- Au1 Ni1 Sr1 Zn1 (space group R3m, #160): r2SCAN meta-GGA (remark: without LO-TO splitting) highest phonon wavenumber at q = 0 (without LO–TO splitting) 213 cm⁻¹
- N3 V2 Zr1 (space group P4/nmm, #129): mBEEF DOS near EF (about ±0.4 eV) 0.660 states/eV per atom
- La2RuSe (space group P4/mmm): r2SCAN meta-GGA calculated band-gap energy 0.00 eV
- 3C-SiC, (111) in-plane biaxial strain of +0.5%: DFT (PBEsol) (remark: without LO-TO splitting) highest phonon wavenumber at q = 0 (without LO–TO splitting) 786 cm⁻¹; vs experimental value: unstrained SiC (3C (zinc blende), F-43m): highest zone-centre phonon = 797.5 cm⁻¹ (292 K, FTIR reflectance)
- Al4 Cd1 P4 Se1 (space group R3m, #160): DFT (PBEsol) hole effective mass (harmonic mean over directions) 0.421 m0, G_VRH 37.26 GPa, E_Hill 96.60 GPa, C11 135.3 GPa, C12 51.81 GPa
- ordered Cs0.5K0.5MgSb0.25P0.75 (space group I4mm, #107), at the lattice parameters of Cs2K2Mg4SbAs3: DFT (PBEsol) softest optical mode frequency at q = 0 (negative if unstable) 43.97 cm⁻¹
- HfNbRh6 (space group P4/mmm): r2SCAN meta-GGA cell length a 5.501 Å, c-axis length 3.890 Å, volumetric mass density 12.54 g cm⁻³, mean NN distance 2.727 Å
- SrZnSi (space group I41md): r2SCAN meta-GGA volumetric mass density 4.246 g cm⁻³, mean NN distance 2.762 Å, cell length a 4.367 Å, c-axis length 14.85 Å, ⟨d⟩ from the Zn site to its 3 NNs 2.499 Å; vs experimental value: SrZnSi (Ni2In type, P63/mmc): density = 4.13 g/cm³ (direct density measurement)
- Ca1 Ga1 Sr1 Zn1 (space group F-43m, #216): HSE06 hybrid DFT softest optical mode frequency at q = 0 (negative if unstable) 67.21 cm⁻¹
- Mg1 O1 (space group P4_2/mnm, #136), ε_[110] = -0.5%, uniaxial: r2SCAN meta-GGA average Poisson strain 0.114 %
- ordered Mg0.5Zn0.5O (space group R3m, #160), (10-10) in-plane biaxial strain of +1.2%: GLLB-SC calculated band-gap energy 3.78 eV; vs experimental value: Mg0.5Zn0.5O (alloy): band gap = 4.5 eV (film, metastable solid solution)
- As1 Zr1 (space group P6_3mc, #186): HSE06 hybrid DFT DOS near EF (about ±0.2 eV) 1.513 states/eV per atom, mean Fermi speed 1.684 10⁵ m/s
- anti-NiAs-type NbN: SCAN DOS near EF (about ±0.2 eV) 0.187 states/eV per atom, mean Fermi speed 4.521 10⁵ m/s
- rock-salt SnSe, ε_[111] = -3%, uniaxial: DFT (PBEsol) cell length a 5.925 Å, volumetric mass density 6.320 g cm⁻³, mean NN distance 2.962 Å, minimum first-shell distance around Se 2.962 Å, longest center-to-vertex distance in the Se coordination polyhedron 2.962 Å, average Poisson strain 1.080 %; vs experimental value: unstrained SnSe (cF8, Fm-3m): a = 6.02 Å; unstrained SnSe (Pnma): density = 6.18 g/cm³ (theoretical (fully dense) density)
- Al3 Ge2 Ni1 Y3 (space group P-62m, #189): r2SCAN meta-GGA phonon-induced electrical resistivity parallel to the basal plane at 300 K 43.20 μΩ-cm, ρc (phonon-limited, 300 K) 58.23 μΩ-cm, total EPC strength λ 0.416, average distance an electron travels between collisions at 300 K 5.607 nm
- B3 K1 S5 (space group P1, #1), ε_[010] = -1.2%, uniaxial: HSE06 hybrid DFT softest optical mode frequency at q = 0 (negative if unstable) 71.85 cm⁻¹
- Ba2SnPbO6 (space group Fm-3m): SevenNet-l3i5 (machine-learned potential) G_VRH 73.40 GPa, E_Hill 184.2 GPa, ω_max(Γ) of the simulation cell 650.9 cm⁻¹, Poisson's ratio from the Hill-averaged bulk and shear moduli 0.255, polycrystalline longitudinal sound velocity 5.491 km/s, transverse wave speed cT in a polycrystalline solid 3.150 km/s
- Ba1 Cd1 O2 (space group P3_121, #152): BEEF-vdW (remark: doubtful) hole effective mass (harmonic mean over directions) 4.277 m0
- Lu1 Ru1 Zn2 (space group I4/mmm, #139): rev-vdW-DF2 DOS near EF (about ±0.2 eV) 0.384 states/eV per atom, mean Fermi speed 5.995 10⁵ m/s
- MgSc2HfN4 (space group P2/m), +3% uniaxial strain along [100]: r2SCAN meta-GGA longest center-to-vertex distance in the Sc coordination polyhedron 2.320 Å, average Poisson strain -0.513 %
- Mo1 O6 Y3 (space group R-3, #148): r2SCAN meta-GGA (remark: doubtful: it includes the strain energy of another functional's geometry) formation energy per atom -3.39 eV/atom
- Au1 Ca2 Sb1 (space group P4/mmm, #123): PET-OMat-S (machine-learned potential) (remark: without LO-TO splitting) highest phonon wavenumber at q = 0 (without LO–TO splitting) 196 cm⁻¹
- Mo1 Pd1 Zn2 (space group P4/mmm, #123): r2SCAN meta-GGA calculated band-gap energy 0.00 eV
- γ-TaNO, (001) in-plane biaxial strain of -2.4%: AM05 V/N 13.0 Å³/atom; vs experimental value: unstrained TaNO (C2/m): volume = 13.51 Å³/atom (diffraction)
- Ba4 C2 Cu1 Li1 O10 (space group I-42m, #121), ε_[100] = -0.75%, uniaxial: DFT (PBEsol) calculated minimum direct band gap 1.595 eV
- AuCu5 (space group P-62m): MS-B86bl formation energy per atom -0.02 eV/atom
- Na3PSe4 (space group Pmn21): HSE06 hybrid DFT V/N 30.3 Å³/atom
- Cu1 Mo1 Nb2 Ru4 (space group P4/mmm, #123): MACE-MPA-0 (machine-learned potential) (remark: doubtful: it relaxed to a cell whose proportions differ from the given one's by over 8%; without LO-TO splitting) highest phonon wavenumber at q = 0 (without LO–TO splitting) 226 cm⁻¹
- half-Heusler ZrPdGe (space group F-43m): vdW-DF2 (remark: without LO-TO splitting) highest phonon wavenumber at q = 0 (without LO–TO splitting) 193 cm⁻¹
- half-Heusler MgPtSb: r2SCAN meta-GGA Poisson's ratio from the Hill-averaged bulk and shear moduli 0.341, polycrystalline longitudinal sound velocity 4.150 km/s, transverse wave speed cT in a polycrystalline solid 2.039 km/s, Debye temperature from elastic wave velocities 248.2 K
- SrMgZn4 (space group P6/mmm): PBEsol+D3 V/N 19.4 Å³/atom
- Al1 Sb1 (space group P6_3/mmc, #194): r2SCAN meta-GGA (remark: without LO-TO splitting) highest phonon wavenumber at q = 0 (without LO–TO splitting) 297 cm⁻¹; vs experimental value: Al1 Sb1 (F-43m): highest zone-centre phonon = 319 cm⁻¹ (infrared reststrahlen reflectivity)